| Formula | Space group | System | experiment | Functional | Remark | Result |
|---|---|---|---|---|---|---|
| PtTe | R-3m | two-dimensional structure, 1 layer | - | rev-vdW-DF2 | - | E_form -0.2 eV per atom |
| Ag4In7Bi | Amm2 | In-site Cd (site 2 of 5), 3.57% Cd | - | optB88-vdW | doubtful | density of states within about 0.4 eV of the Fermi energy 0.358 states/eV per atom |
| CuO | P42/mmc | (101) surface, 10.1 Å film | CuO (C2/c): work function 5.34 eV (photoelectric threshold of semiconductor, surface possibly not fully clean) | PBE | - | work function φ 5.5 eV |
| InGa4Al2Sb7 | Cm | neutral Sb vacancy (site 7 of 7), 42-atom cell, from the pure elements | - | WC | doubtful: it includes the strain energy of another functional's geometry | energy of formation 2.5 eV |
| iron(III) tantalate | C2/m | - | - | LAK | doubtful: it includes the strain energy of another functional's geometry | E_form -2.7 eV per atom |
| antimonselite (antimony selenide) | - | two-dimensional structure, 1 layer | - | rev-vdW-DF2 | - | mean distance to the closest neighbouring atom 2.729 Å; height difference Δz between the highest and lowest atoms 6.329 Å; unit cell dimension a 4.013 Å; unit-cell edge length b 9.755 Å |
| ordered Ga0.375Al0.625Sb0.375As0.625 | Cm | - | - | r2SCAN | - | electron effective mass m* 0.08 mₑ |
| monoclinic HfO2 | P21/c | (010) surface, 7.8 Å film | - | PW91 | doubtful: the cell's symmetry or starting geometry may have kept it from a lower structure | valence band maximum below the vacuum level 3.9 eV |
| ScTaGa2Si2 | C2 | (1 0 0) surface, 4.5 Å film | - | PBE | - | density of states within about 0.2 eV of the Fermi energy 0.770 states/eV per atom |
| Si5P6O25 | R-3 | - | - | PBE | - | unit cell dimension a 7.981 Å; lattice parameter c 24.38 Å |
| HfZr2TiO8 | Pm | Bi substituting for Ti, 1 in 4 | - | PET-OMat-S (machine-learned potential) | - | substitutional energy 5.9 eV |
| ordered ZnSe0.5Te0.5 | R3m | (11-20) surface, 6.3 Å film | - | HSE06@PBE | - | valence band maximum below the vacuum level 6.0 eV |
| tin diselenide | I-42d | (1 1 0) surface, 8.9 Å film | bulk SnSe2 (CdI2 type, P-3m1): band gap 1.03 eV (single crystal, 77 K, indirect, forbidden transitions, phonon energy ignored, optical absorption edge) | PW91 | - | calculated band gap Eg 1.2 eV |
| Li3NbTeS3 | R3m | - | - | PBE | - | K0 10 GPa |
| TiPtGe2 | Pmn21 | (1 0 0) surface, 5.5 Å film | - | PBEsol | - | mean distance to the closest neighbouring atom 2.540 Å; separation of the film's two opposite outermost atomic planes 4.225 Å; shortest nearest-neighbor distance 2.449 Å |
| scheelite-type PbWO4 | I41/a | (001) surface, 11.9 Å film | - | PBEsol | - | CBM depth below vacuum 4.1 eV |
| α-TiCl3 | R-3 | sheet, 2 layers | - | r2SCAN | - | valence band maximum below the vacuum level 5.6 eV |
| FeRu | P4/mmm | - | - | MACE-MPA-0 (machine-learned potential) | - | wavenumber of the lowest-lying optical phonon at the Brillouin zone centre (negative if imaginary) 148.1 cm⁻¹ |
| WRuO4 | P-421m | O-site P (next to 2 Ru and 1 W), 1 in 16 | - | r2SCAN | - | density of states within about 0.4 eV of the Fermi energy 0.209 states/eV per atom |
| zinc-blende ZnO | - | (1 1 0) surface, 9.7 Å film | - | rigid-ion Morse (force field) | - | specific surface energy 1.3 J/m2 |
| TaNb5As3P3 | Cm | As-site Si (next to 4 Nb and 2 Ta), 11.1% Si | - | PBEsol | - | unit cell dimension a 11.89 Å; unit-cell edge length b 3.384 Å; lattice parameter c 10.12 Å; mean dopant–neighbour distance over the 6 closest atoms 2.590 Å; relative change in volume per atom -0.239 % |
| sodium sulfate-V | - | Na-site Cd, 1 in 8 | - | PBEsol | - | substitutional energy 3.8 eV |
| Cd3S2Se | P3m1 | - | - | PBE | - | unit cell dimension a 4.248 Å; lattice parameter c 20.79 Å |
| TaMoSe2Te2 | P3m1 | neutral H at an interstitial site, 24-atom cell | - | r2SCAN+rVV10 | - | maximum displacement of a host atom from its unrelaxed position 0.082 Å |
| ZnNiTe2 | P-3m1 | (10-10) surface, 14.6 Å film | - | PBEsol | - | work function φ 4.8 eV |
| LiGaSSe | Pmn21 | - | - | PBE | doubtful: it includes the strain energy of another functional's geometry | E_form -0.9 eV per atom |
| TiVP2Te6 | C2 | two-dimensional structure, 1 layer | - | r2SCAN+rVV10 | - | calculated band gap Eg 0.0 eV |
| delafossite PdCoO2 | R-3m | O-site N, 25% N | - | PBE | - | unit cell dimension a 2.859 Å; lattice parameter c 17.82 Å; mean dopant–neighbour distance over the 4 closest atoms 1.878 Å; relative change in volume per atom -0.349 % |
| dibarium nitride | R-3m | (11-20) surface, 9.8 Å film | - | r2SCAN | - | work function φ 2.1 eV |
| TiMo3Fe8 | P3m1 | - | - | LDA | - | unit cell dimension a 4.600 Å; lattice parameter c 7.458 Å; ρ 9.507 g/cm3; mean distance to the closest neighbouring atom 2.386 Å; average distance d_avg from Mo to the 16 nearest atoms 2.717 Å |
| ordered Cs3OI0.5Cl0.5 | P-6m2 | (11-20) surface, 16.2 Å film | - | MACE-MPA-0 (machine-learned potential) | - | specific surface energy 0.1 J/m2 |
| M'-LuTaO4 | P2/c | - | volume 11.92 Å³/atom (diffraction) | r2SCAN | - | volume per atom 12 Å^3/atom |